DFT results

- Ir3PtGa4 [P4/mmm, tetragonal]: DFT-PBEsol mean atomic volume 14.0 Å³ per atom
- La3Pt3InGa2 [Amm2, orthorhombic]: BEEF-vdW mean atomic volume 23.3 Å³ per atom
- RbLiH2Br4 [I222]: AM05 mean atomic volume 28.8 Å³ per atom
- Rh4PdGa5 [P4/mmm]: DFT-PBEsol mean atomic volume 13.7 Å³ per atom
- ordered Hf0.5Ti0.5VN2 [R3m, rhombohedral]: DFT-PBEsol mean atomic volume 9.4 Å³ per atom
- Zr8N3O2 [C2/m, monoclinic]: r2SCAN+D3(BJ)-ATM mean atomic volume 14.7 Å³ per atom
- ScTi3Co2Ni6 [Cm]: DFT-PBEsol mean atomic volume 12.3 Å³ per atom
- Ga2VPO8 [P-4, tetragonal]: PET-OMAD-S (machine-learned potential) mean atomic volume 16.8 Å³ per atom
- ordered Ta0.125Nb0.875 [I4/mmm, tetragonal]: MACE-MPA-0 (machine-learned potential) mean atomic volume 18.3 Å³ per atom
- CrNi4 [I4/m, tetragonal]: SevenNet-0 (machine-learned potential) mean atomic volume 10.9 Å³ per atom
- ordered Rb0.5K0.5N3 [I422, tetragonal]: PET-OMat-S (machine-learned potential) mean atomic volume 18.6 Å³ per atom
- Sr2Zn2HgAl [P-6m2]: PET-MAD-S 1.6 (machine-learned potential) mean atomic volume 26.4 Å³ per atom
- LiBeN [P21/c]: DFT-PBEsol mean atomic volume 8.4 Å³ per atom [measured: volume = 8.58 Å³/atom (diffraction)]
- Ir4Rh4Zn4AlIn3 [P-43m]: MACE-MPA-0 (machine-learned potential) mean atomic volume 15.1 Å³ per atom
- PtS2 [C2/m, monoclinic]: r2SCAN+D3(BJ) mean atomic volume 19.1 Å³ per atom [measured: PtS2 (P-3m1): volume = 18.26 Å³/atom (diffraction)]
- Cs5HBr4 [I4/mmm, tetragonal]: PET-OMat-S (machine-learned potential) mean atomic volume 48.3 Å³ per atom
- zincblende GaN: DFT-PBEsol mean atomic volume 11.4 Å³ per atom [measured: GaN (P63mc): volume = 11.52 Å³/atom (diffraction)]
- Pu4SO3F4 [I-42m, tetragonal]: DFT-PBEsol mean atomic volume 15.7 Å³ per atom
- TaTiCo6 [Pmm2, orthorhombic]: DFT-r2SCAN (remark: doubtful) mean atomic volume 12.1 Å³ per atom
- Hf2Zr2VSe10 [C2/m, monoclinic]: r2SCAN+D3(BJ) mean atomic volume 24.2 Å³ per atom
- Na4NpO5 [I4/m, tetragonal]: DFT-r2SCAN mean atomic volume 12.9 Å³ per atom [measured: volume = 13.10 Å³/atom (298 K, diffraction)]
- CoNiSn4 [R-3m]: DFT-PBEsol mean atomic volume 19.4 Å³ per atom
- Pd2NiTe4 [C2/m]: DFT-r2SCAN mean atomic volume 22.3 Å³ per atom
- Sr2Cu3S5 [Immm, orthorhombic]: MACE-MPA-0 (machine-learned potential) mean atomic volume 20.7 Å³ per atom